DFT results

According to r2SCAN, of the electrons alone, at long wavelengths, CdTi2O5 (Cmcm) has a refractive index of 1.943 and a birefringence of 0.029.
According to HSE06, on the structure from r2SCAN+U, of the electrons alone, at long wavelengths, Ni$_2$Co(PO$_4$)$_2$ (P2$_1$/c) has a refractive index of 1.771 and a birefringence of 0.084.
According to HSE06, on the structure from r2SCAN, of the electrons alone, at long wavelengths, Cr$_8$O$_{21}$ (chromium oxide) (P1) has a refractive index of 2.001 and a birefringence of 0.180.
At the HSE06, on the structure from r2SCAN+U, of the electrons alone, at long wavelengths level, Sc$_3$VO$_6$ (scandium vanadium oxide) (Ia$\bar{3}$) shows a refractive index of 2.026 and a birefringence of 0.000.
According to r2SCAN, of the electrons alone, at long wavelengths, monoclinic lanthanum orthotantalate (P2$_1$/c) has a refractive index of 2.173 and a birefringence of 0.050.
According to r2SCAN, of the electrons alone, at long wavelengths, rubidium calcium niobate (P4/mmm) has a refractive index of 2.047 and a birefringence of 0.151.
At the HSE06, on the structure from r2SCAN, of the electrons alone, at long wavelengths level, brunogeierite (iron(II) orthogermanate) shows a refractive index of 2.055 and a birefringence of 0.001.
At the r2SCAN, of the electrons alone, at long wavelengths level, NbO(AsO4) (P4/n) shows a refractive index of 2.017 and a birefringence of 0.055.
According to HSE06, on the structure from r2SCAN+U, of the electrons alone, at long wavelengths, MgVO$_3$ (magnesium vanadium oxide) (P$\bar{1}$) has a refractive index of 2.103 and a birefringence of 0.317.
At the HSE06, of the electrons alone, at long wavelengths level, Ba$_4$Zr$_3$TiO$_{12}$ (barium zirconium titanium oxide) (P4/mmm) shows a refractive index of 2.118 and a birefringence of 0.004.
At the HSE06, on the structure from r2SCAN+U, of the electrons alone, at long wavelengths level, Fe$_5$(PO$_4$)$_4$ (P$\bar{1}$) shows a refractive index of 1.838 and a birefringence of 0.076.
According to HSE06, on the structure from r2SCAN+U, of the electrons alone, at long wavelengths, Zn$_2$Fe$_3$CrO$_8$ (zinc iron chromium oxide) (R$\bar{3}$m) has a refractive index of 2.156 and a birefringence of 0.013.
At the r2SCAN, of the electrons alone, at long wavelengths level, RaGe$_7$N$_{10}$ (Pc) shows a refractive index of 2.180 and a birefringence of 0.039.
At the r2SCAN, of the electrons alone, at long wavelengths level, C5A3 (C5A3) shows a refractive index of 1.708 and a birefringence of 0.006.
At the r2SCAN, of the electrons alone, at long wavelengths level, BiCoTeO$_6$ (P$\bar{3}$1c) shows a refractive index of 2.405 and a birefringence of 0.089.
At the r2SCAN, of the electrons alone, at long wavelengths level, Sr$_3$MoN$_4$ (strontium molybdenum nitride) (C2/c) shows a refractive index of 2.198 and a birefringence of 0.056.
According to HSE06, on the structure from r2SCAN+U, of the electrons alone, at long wavelengths, hollandite-type KMn$_6$O$_{12}$ (I4/m) has a refractive index of 2.466 and a birefringence of 0.409.
At the HSE06, on the structure from r2SCAN, of the electrons alone, at long wavelengths level, Co2Ge3O8 (Pmn21) shows a refractive index of 1.941 and a birefringence of 0.100.
At the r2SCAN, of the electrons alone, at long wavelengths level, ZnAl$_{10}$O$_{16}$ (zinc aluminum oxide) (R3m) shows a refractive index of 1.743 and a birefringence of 0.015.
According to r2SCAN, of the electrons alone, at long wavelengths, BaGa2SiS6 (P1) has a refractive index of 2.280 and a birefringence of 0.062.
According to HSE06, on the structure from r2SCAN+rVV10, of the electrons alone, at long wavelengths, beta-VO(SO4) (Pnma) has a refractive index of 1.817 and a birefringence of 0.181. Experiment gives VO(SO4) (phase not stated) a refractive index of 1.845 (at 589 nm, greatest principal value).
At the r2SCAN, of the electrons alone, at long wavelengths level, Mg$_2$CdSe$_3$ (magnesium cadmium selenide) (Cmc2$_1$) shows a refractive index of 2.190 and a birefringence of 0.023.
According to r2SCAN, of the electrons alone, at long wavelengths, scheelite-type calcium molybdenum oxide has a refractive index of 1.935 and a birefringence of 0.003. Experiment gives CaMoO4 (I41/a) a refractive index of 1.974 (powellite, tetragonal, at 589 nm) and a size of the birefringence of 0.011 (powellite, at 589 nm).
According to HSE06, on the structure from r2SCAN, of the electrons alone, at long wavelengths, MgFeGaO$_4$ (magnesium iron gallium oxide) (P4$_1$22) has a refractive index of 1.995 and a birefringence of 0.010.
According to PBEsol, of the electrons alone, at long wavelengths, β-Ge3N4 (P63/m) has a refractive index of 2.277 and a birefringence of 0.026. When Ge3N4 (Fd-3m) is measured, the refractive index is 2.4 (Brillouin scattering combined with laser ultrasonics).
According to HSE06, on the structure from r2SCAN, of the electrons alone, at long wavelengths, lead nickel vanadate (I4$_1$cd) has a refractive index of 2.196 and a birefringence of 0.071.
According to r2SCAN, of the electrons alone, at long wavelengths, magnesium orthovanadate (Cmce) has a refractive index of 1.886 and a birefringence of 0.027.
At the r2SCAN+U, of the electrons alone, at long wavelengths level, gallium(III) molybdate (Pbcn) shows a refractive index of 1.801 and a birefringence of 0.028.
At the HSE06, on the structure from r2SCAN+U, of the electrons alone, at long wavelengths level, CdNiP$_2$O$_7$ (C2) shows a refractive index of 1.739 and a birefringence of 0.033.
At the r2SCAN, of the electrons alone, at long wavelengths level, Y$_3$GaO$_6$ (yttrium gallium oxide) (Cmc2$_1$) shows a refractive index of 1.960 and a birefringence of 0.039.
According to HSE06, on the structure from r2SCAN+U, of the electrons alone, at long wavelengths, Sr$_2$CoTeO$_6$ (R$\bar{3}$) has a refractive index of 1.948 and a birefringence of 0.014.
At the HSE06, on the structure from r2SCAN+U, of the electrons alone, at long wavelengths level, Gd$_2$MoO$_6$ (gadolinium molybdenum oxide) (I4$_1$/acd) shows a refractive index of 2.031 and a birefringence of 0.002.